Ga3InSb4 (P3m1) | PET-MAD-S 1.6 (machine-learned potential) (remark: without LO-TO splitting) | ω_max(Γ): 217 cm⁻¹
Hg3Zn5S8 (Pm) | Stillinger-Weber (force field) (remark: without LO-TO splitting) | ω_max(Γ): 460 cm⁻¹
Sr2CaTi2O7 (I4mm) | DFT (PBE) (remark: without LO-TO splitting) | ω_max(Γ): 686 cm⁻¹
Cd3S2Te (P-3m1) | DFT-LDA (remark: without LO-TO splitting) | ω_max(Γ): 244 cm⁻¹
Li2AlPTe (P4/mmm), constrained to the Li2GaPTe lattice | DFT (PBEsol) (remark: without LO-TO splitting) | ω_max(Γ): 419 cm⁻¹
KAgCl2 (P-3m1) | PET-OMat-S (machine-learned potential) (remark: without LO-TO splitting) | ω_max(Γ): 168 cm⁻¹
hexagonal lanthana (P-3m1), -3% biaxial strain parallel to (11-20) | DFT (PBEsol) (remark: without LO-TO splitting) | ω_max(Γ): 452 cm⁻¹; vs experiment: unstrained La2O3 (P-3m1): highest zone-centre phonon = 408 cm⁻¹ (single crystal, Raman spectroscopy)
BaSrZrPbO6 (Pmmm) | MACE-MPA-0 (machine-learned potential) (remark: without LO-TO splitting) | ω_max(Γ): 699 cm⁻¹
BaHfGeCl (R3m) | PET-MAD-S 1.6 (machine-learned potential) (remark: without LO-TO splitting) | ω_max(Γ): 193 cm⁻¹
HfVN2 (P3m1) | MACE-MPA-0 (machine-learned potential) (remark: without LO-TO splitting) | ω_max(Γ): 511 cm⁻¹
InGaAs2 (P3m1) | PET-OMat-S (machine-learned potential) (remark: without LO-TO splitting) | ω_max(Γ): 229 cm⁻¹
MgCdSn2O6 (R3) | MACE-MPA-0 (machine-learned potential) (remark: without LO-TO splitting) | ω_max(Γ): 601 cm⁻¹
AuHgPbP2 (Cm) | PET-OMat-S (machine-learned potential) (remark: without LO-TO splitting) | ω_max(Γ): 473 cm⁻¹
CdSnCl6, sheet | DFT (PBE) (remark: without LO-TO splitting) | ω_max(Γ): 303 cm⁻¹
Hf3NbO8 (P4/mmm) | MACE-MPA-0 (machine-learned potential) (remark: without LO-TO splitting) | ω_max(Γ): 682 cm⁻¹
SrSnO2 (P4mm) | rVV10 (remark: without LO-TO splitting) | ω_max(Γ): 364 cm⁻¹
Ru3RhN (Pm-3m) | DFT-LDA (remark: without LO-TO splitting) | ω_max(Γ): 436 cm⁻¹
AlGaO3 (R32) | DFT (PBEsol) (remark: without LO-TO splitting) | ω_max(Γ): 700 cm⁻¹
NiZnGa2 (P-3m1), under 6 GPa pressure | DFT (PBEsol) (remark: without LO-TO splitting) | ω_max(Γ): 304 cm⁻¹
zirconium nitride (ZrN) (P6_3/mmc) | rev-vdW-DF2 (remark: without LO-TO splitting) | ω_max(Γ): 630 cm⁻¹
silver copper sulfide (AgCuS) (Cmcm), -3.6% biaxial strain parallel to (010) | r2SCAN meta-GGA (remark: without LO-TO splitting) | ω_max(Γ): 304 cm⁻¹
D022 vanadium trialuminide, +2.4% biaxial strain parallel to (001) | PET-MAD-S 1.6 (machine-learned potential) (remark: without LO-TO splitting) | ω_max(Γ): 363 cm⁻¹
Ba2TiTaO6 (P4/mmm) | SevenNet-l3i5 (machine-learned potential) (remark: without LO-TO splitting) | ω_max(Γ): 552 cm⁻¹
rock-salt scandium nitride (Fm-3m) | DFT (PBEsol) (remark: without LO-TO splitting) | ω_max(Γ): 305 cm⁻¹; vs experiment: ScN (Fm-3m): highest zone-centre phonon = 340.7 cm⁻¹ (film, spectroscopic ellipsometry)
SnMgO2 (P4mm) | PBE+D3(BJ) (remark: without LO-TO splitting) | ω_max(Γ): 592 cm⁻¹
RuCoPtSi6 (I4mm) | MACE-MPA-0 (machine-learned potential) (remark: without LO-TO splitting) | ω_max(Γ): 341 cm⁻¹
BaHfO2S (P4/mmm) | SevenNet-0 (machine-learned potential) (remark: without LO-TO splitting) | ω_max(Γ): 371 cm⁻¹
Ag5CuSn2 (Pmm2) | MACE-MPA-0 (machine-learned potential) (remark: without LO-TO splitting) | ω_max(Γ): 142 cm⁻¹
galena (lead(II) sulfide), under 3 GPa pressure | r2SCAN meta-GGA (remark: without LO-TO splitting) | ω_max(Γ): 84 cm⁻¹; vs experiment: PbS (Fm-3m) at ambient pressure: highest zone-centre phonon = 65 cm⁻¹ (at 300 K)
SnZnSe2 (P4/mmm) | DFT-LDA (remark: without LO-TO splitting) | ω_max(Γ): 133 cm⁻¹
antifluorite lithium telluride | PBE+D3 (remark: without LO-TO splitting) | ω_max(Γ): 311 cm⁻¹
CoCuAl (P3m1) | EAM (force field) (remark: doubtful: it relaxed to a cell whose proportions differ from the given one's by over 8%; without LO-TO splitting) | ω_max(Γ): 262 cm⁻¹